First-principles data

NaCaLuF6 (P3)
functional: DD-r²SCANH
calculated smallest direct gap: 13.10 eV

SrBi2O4 (R-3m), +4.5% uniaxial deformation along [11-20], cell otherwise fixed
functional: CAM-B3LYP
calculated smallest direct gap: 6.304 eV

Ga6PAs3Sb2 (P-4m2)
functional: HSE
calculated smallest direct gap: 0.905 eV

K2CaPbBr6 (R3)
functional: TASK
calculated smallest direct gap: 5.490 eV

BeCd5S4Se2 (Cm)
functional: GW (G0W0 from r²SCAN)
calculated smallest direct gap: 2.227 eV

NaCaLuH6 (P-6), (0001) biaxial strain, ε = -0.5%
functional: r²SCANh
calculated smallest direct gap: 4.795 eV

tetradymite-type Bi2Te2Se (R-3m), -3% uniaxial strain along [1-100]
functional: HSE06+D3(BJ)
calculated smallest direct gap: 0.406 eV
strain energy per atom: 5.435 meV atom⁻¹
uniaxial stress σ (positive in tension): -1.858 GPa
lab value: unstrained Bi2Te2Se (R-3m): band gap = 0.3 eV

CsRbCaH4 (I4mm), shear strain of +4.5% between the [100] and [001] directions
functional: r²SCAN
calculated smallest direct gap: 3.555 eV

Mg2CdZn3O6 (P3m1)
functional: HSEsol
calculated smallest direct gap: 2.906 eV

CsRb2KS2 (P-4m2), uniaxial strain ε = +2.4% along [100]
functional: DSH
calculated smallest direct gap: 4.412 eV

Sr2CaS3 (P-3m1)
functional: r²SCAN
calculated smallest direct gap: 3.436 eV

AlGaP2O8 (Cm), on the lattice of AlGaV2O8
functional: DD-r²SCANH+SOC
calculated smallest direct gap: 5.342 eV

Bi3AsTe6 (R3m)
functional: GW (G0W0 from HSE06)
calculated smallest direct gap: 0.602 eV

SnGeSi6 (Pmm2), at 1 GPa
functional: HSE
calculated smallest direct gap: 0.836 eV

Li2PbGeS4 (I-42m), +2.4% uniaxial deformation along [001], cell otherwise fixed
functional: GLLB-SC
calculated smallest direct gap: 3.972 eV

w-BN (P63mc), +2.4% uniaxial strain along [1-100], other dimensions held
functional: B3LYP
calculated smallest direct gap: 9.882 eV
lab value: BN (hexagonal (h-BN), P63/mmc): smallest direct gap = 6.4 eV (film, 300 K, photocurrent spectroscopy)

Sb4Se4I3Cl (Cm)
functional: GW (G0W0 from r²SCAN)
calculated smallest direct gap: 1.152 eV

CaCuTeF (P4/nmm)
functional: HSE
calculated smallest direct gap: 2.665 eV

SiI4 (I-42m)
functional: HSE06+D3
calculated smallest direct gap: 3.843 eV

Ba2ZrGeO6 (P4/mmm), constrained to the Ba2ZrSnO6 lattice
functional: vdW-DF3-opt2
calculated smallest direct gap: 1.485 eV

Ga2AlN3 (I-4m2), at 7.5 GPa
functional: HSE
calculated smallest direct gap: 4.037 eV
lab value: Ga2AlN3 (alloy, P63mc): band gap = 4.09 eV (film, photoluminescence peak)

wurtzite magnesium telluride
functional: sX-LDA
calculated smallest direct gap: 3.063 eV
lab value: band gap = 3.49 eV (β, wurtzite, direct)

YZr2NbO8 (I-4)
functional: GW (G0W0 from r²SCAN)
calculated smallest direct gap: 5.455 eV

Ba2OTe (P4/nmm), +3% shear strain between [001] and [100]
functional: LDA+SOC
calculated smallest direct gap: 1.427 eV
lab value: unstrained Ba2OTe (P4/nmm): band gap = 2.93 eV (single crystal, optical absorption edge)

PtN2 (Pa-3), -1.5% uniaxial strain along [001]
functional: GGA-PBEsol
calculated smallest direct gap: 1.749 eV

Pb2HgO2I2 (C2/m)
functional: B3LYP
calculated smallest direct gap: 3.241 eV

Ga2AlP2As (I-4m2), at 2 GPa
functional: HSE
calculated smallest direct gap: 2.321 eV

CdSiPBi (I2_12_12_1), uniaxial strain ε = +1.2% along [010]
functional: HSE
calculated smallest direct gap: 0.297 eV
strain energy per atom: 0.663 meV atom⁻¹
uniaxial stress σ (positive in tension): 0.687 GPa

tellurium (Te) (P3_121), shear strain of +4.5% between the [0001] and [1-100] directions
functional: HSE
calculated smallest direct gap: 0.945 eV
strain energy per atom: 5.597 meV atom⁻¹
stress in shear: 1.115 GPa
lab value: unstrained Te (P3221): band gap = 0.32 eV

Cs2OsO2F4 (C2/m), uniaxial strain ε = +2.4% along [001]
functional: r²SCAN
calculated smallest direct gap: 1.646 eV

GeS2 (Fdd2), +1.5% shear strain between [001] and [010]
functional: HSE
calculated smallest direct gap: 3.714 eV

PbGe2Br6 (C2/m)
functional: GW (G0W0 from HSE06)
calculated smallest direct gap: 3.630 eV